DFT results

rhombohedral ordered AlAs<sub>0.5</sub>P<sub>0.5</sub> [R-3m] was studied in r²SCAN, where its heat of formation equals -0.32 eV atom⁻¹.
tetragonal AgZnPS<sub>4</sub> [I-4] was studied in PBEsol, where its heat of formation equals -0.39 eV atom⁻¹.
Within PW91, AuCd-type MoPt is found to have a heat of formation of -0.33 eV atom⁻¹.
tetragonal TaCoCuAl [P4mm] was studied in MACE-MPA-0 (machine-learned potential), where its heat of formation equals -0.27 eV atom⁻¹.
cubic AgSn<sub>2</sub> [Fm-3m] was studied in PBE, where its heat of formation equals 0.08 eV atom⁻¹.
trigonal Zr<sub>2</sub>HfN<sub>3</sub> [P-3m1] was studied in PBEsol, where its heat of formation equals -1.92 eV atom⁻¹.
hexagonal ordered W<sub>0.5</sub>Mo<sub>0.5</sub>N [P-6m2] was studied in PBEsol, where its heat of formation equals -0.50 eV atom⁻¹.
Within r²SCAN, β-cristobalite silicon(IV) oxide [I-42d] (remark: doubtful: it includes the strain energy of another functional's geometry) is found to have a heat of formation of -3.05 eV atom⁻¹. As measured, SiO2 (phase not stated) has a formation enthalpy of -3.147 eV/atom (298 K, crystalline).
Within PBEsol, cubic Cs<sub>2</sub>GeCl<sub>6</sub> (caesium hexachlorogermanate) [Fm-3m] is found to have a heat of formation of -1.49 eV atom⁻¹. Measurements on it find a formation enthalpy of -1451 kJ/mol (single crystal, 298 K).
Within r²SCAN, PtS [P42/mmc] is found to have a heat of formation of -0.55 eV atom⁻¹. Experimentally, it has a formation enthalpy of -81.6 kJ/mol, or -0.423 eV/atom (cooperite).
Within PET-OMat-S (machine-learned potential), θ-TaN [P-6m2] is found to have a heat of formation of -1.20 eV atom⁻¹. As measured, TaN (phase not stated) has a formation enthalpy of -58.2 kcal/mol (298 K).
Within PBE, tetragonal ordered Ta<sub>0.5</sub>Nb<sub>0.5</sub>C [P4/mmm] is found to have a heat of formation of -0.65 eV atom⁻¹.
Within PBE, trigonal NbTi<sub>2</sub>C<sub>3</sub> [P-3m1] (remark: doubtful: it includes the strain energy of another functional's geometry) is found to have a heat of formation of -0.82 eV atom⁻¹.
tetragonal Hf<sub>2</sub>NbC<sub>2</sub>N [I4mm] was studied in LDA (remark: doubtful: it includes the strain energy of another functional's geometry), where its heat of formation equals -1.34 eV atom⁻¹.
magnesium aluminium oxide spinel was studied in PBE (remark: doubtful: it includes the strain energy of another functional's geometry), where its heat of formation equals -2.93 eV atom⁻¹. When MgAl2O4 (Fd-3m) is measured, the formation enthalpy is -2310.4 kJ/mol, or -3.4208 eV/atom (298 K).
cubic Ta<sub>3</sub>TiC<sub>4</sub> [Pm-3m] was studied in PET-MAD-S 1.6 (machine-learned potential), where its heat of formation equals -0.85 eV atom⁻¹.
hexagonal BaAlGe [P-6m2] was studied in PBE, where its heat of formation equals -0.47 eV atom⁻¹.
Within r²SCAN, trigonal AuPd<sub>2</sub>In [P-3m1] is found to have a heat of formation of -0.25 eV atom⁻¹.
hexagonal YLiGe [P6<sub>3</sub>mc] was studied in PBEsol, where its heat of formation equals -0.74 eV atom⁻¹.
Within PBEsol, Ba2N [R-3m] is found to have a heat of formation of -0.53 eV atom⁻¹.
Within LDA, tetragonal ZrV<sub>2</sub>C<sub>3</sub> [I4/mmm] is found to have a heat of formation of -0.45 eV atom⁻¹.
L12 scandium trialuminide was studied in PET-OMAD-S (machine-learned potential), where its heat of formation equals -0.47 eV atom⁻¹. In experiments on it, the formation enthalpy is -174 kJ/mol (L12 ordered cubic, 300 K).
Pt2Cu [P-3m1] was studied in LDA, where its heat of formation equals -0.08 eV atom⁻¹.
orthorhombic ordered Zr<sub>0.75</sub>Ti<sub>0.25</sub>N [Cmmm] was studied in PBEsol, where its heat of formation equals -1.89 eV atom⁻¹.